First-principles data

In experiments on CaF3Rb (Pm-3m), the volume is 17.56 Å³/atom (diffraction). According to r²SCAN, CaF<sub>3</sub>Rb in No. 221 has a volume of 17.6 Å³/atom.
According to r²SCAN, LaYMn4Si4 in P4/mmm has a bulk modulus K of 89 GPa.
At the r²SCAN level, Ba<sub>2</sub>S<sub>4</sub>Ti in No. 62 shows a bulk modulus K of 35 GPa.
At the r2SCAN+rVV10 level, AgCd<sub>2</sub>InSe<sub>4</sub> in No. 31 shows a mass per unit volume of 5.65 g cm⁻³, a signed distance to the hull of all other phases (positive above) of 2 meV per atom and an E<sub>coh</sub> per atom of 3.02 eV atom⁻¹.
At the Kwant, on bands from HSE06 with spin-orbit coupling level, LiP<sub>3</sub>Si<sub>2</sub> in No. 36 (plane: (0 0 1), donors: 10, acceptors: 10, bias: 0.3, permittivity: 2.9) (remark: for an indirect gap, without phonons, with a chosen permittivity of 2.9) shows a tunnelling current at a reverse bias of 0.3 V of 3.5 log₁₀ of A/cm², a tunnelling resistance at zero bias of 2.8 log₁₀ of Ω cm² and a J<sub>peak</sub> (forward tunnelling) of -5.51 log₁₀ of A/cm².
According to r2SCAN+rVV10, the (10-1) facet of Ba<sub>2</sub>Li<sub>2</sub>S<sub>5</sub>Th in No. 12 has a surface energy per unit area of 0.46 J/m2.
According to Meep, on r2SCAN with the gap of HSE06, GaO<sub>6</sub>TaTi in No. 102 has a metalens zone efficiency at 532 nm of 45 %.
At the r²SCAN level, CaY2Te4 in P2/m shows an enthalpy of formation of -1.75 eV atom⁻¹.
At the r2SCAN+rVV10 level, Li<sub>4</sub>O<sub>5</sub>Ta in No. 12 shows a bulk modulus K of 87 GPa.
At the r²SCAN level, TiRu6P4 in P-6m2 shows a magnetic moment per atom of 0.00 μ_B/atom.
At the r2SCAN+DMFT at 600 K level, NbO<sub>4</sub>Sr<sub>2</sub> in No. 139 (double counting: following, kelvin: 600) shows a relative DMFT spectral weight of the magnetic ions at the poorer gap edge (taken as 0 for no gap or a gap set by a wide band) of 0.00 %.
According to optB86b-vdW, Se<sub>3</sub>Tl<sub>2</sub> in No. 14 has a mass per unit volume of 7.24 g cm⁻³, a signed distance to the hull of all other phases (positive above) of 82 meV per atom and a density of states at the Fermi level of 0.01 per eV per atom.
According to r2SCAN+rVV10, NaNbO<sub>6</sub>Sr<sub>3</sub> in No. 167 has an enthalpy of formation of -3.03 eV atom⁻¹.
According to PBEsol, A15 Nb<sub>3</sub>Sn has a magnetic moment per atom of 0.00 μ_B/atom.
According to r²SCAN, CHf<sub>6</sub>N<sub>2</sub> in No. 162 has a bulk modulus K of 172 GPa.
According to r2SCAN+rVV10, FeGeNb in No. 46 (no spin) has a mass per unit volume of 8.82 g cm⁻³, an E<sub>coh</sub> per atom of 5.45 eV atom⁻¹ and a density of states at the Fermi level of 0.688 per eV per atom.
At the G0W0 with spin-orbit coupling level, AsIn<sub>2</sub>P in No. 115 shows a theoretical band gap of 0.74 eV.
According to r2SCAN, from the optical spectrum, Sc5Zr4N10 in C2/m has a free-carrier plasma frequency ω<sub>p</sub> of 2.76 eV.
According to r²SCAN, Cd<sub>2</sub>Li<sub>2</sub>O<sub>3</sub> in No. 12 has a mass per unit volume of 5.77 g cm⁻³, a signed distance to the hull of all other phases (positive above) of 55 meV per atom and an E<sub>coh</sub> per atom of 3.49 eV atom⁻¹.
At the PBEsol level, the (104) surface of Ti5Nb3 in P4/mmm shows a surface energy per unit area of 1.92 J/m2.
At the r2SCAN+DMFT at 600 K with no U on the anions level, Ti5CN4 in R-3m shows a ∫σ<sub>DMFT</sub>(ω)dω/∫σ<sub>band</sub>(ω)dω for ħω below 0.5 eV of 90 %, a DMFT luminous transmittance of a 10 nm thick film of 65.3 %, a solar absorptance α<sub>s</sub> of the smooth metallic surface (DMFT) of 36 %, a DMFT-calculated linear absorption coefficient for 633 nm light of 41.5 per μm, a DMFT-calculated reflectivity R at λ = 633 nm of 54 % and a paramagnetic gap from the DMFT optics calculation of 0.0 eV.
According to r2SCAN+U, O<sub>4</sub>TiV in No. 20 has a volume of 11.2 Å³/atom.
At the r2SCAN+rVV10 level, the (211) facet of dimorphite (As<sub>4</sub>S<sub>3</sub>) in No. 62 shows a surface energy per unit area of 0.17 J/m2.
According to full matrix elements in PBEsol, on HSE06's bands, Cd<sub>3</sub>In<sub>2</sub>S<sub>6</sub> in No. 8 (carriers: holes) has a μ<sub>p</sub> (full-matrix-element calculation) of 12 cm2/V·s.